Calculated properties

compound; symmetry; case; functional; result; experiment
monoclinic BaBiO3; C2/m; -; PET-OMat-S (machine-learned potential); volume 17.2 Å^3/atom; volume = 16.35 Å³/atom (diffraction)
Li3RuNi3O8; R-3m; -; r²SCAN+rVV10; "density of electronic states g(E) within roughly 0.4 eV on either side of the Fermi level 0.456 states/eV per atom; spin polarisation near the Fermi level 24.60 %; maximum spin magnetic moment on a single atom 1.203 μ_B"; -
VSn2S6; P-3m1; at 3 GPa; rev-vdW-DF2; "spin polarisation near the Fermi level 78.20 %; maximum spin magnetic moment on a single atom 1.158 μ_B"; -
ordered Hf0.25Zr0.75Si; Pm; -; DFT (PBEsol); volume 17.1 Å^3/atom; -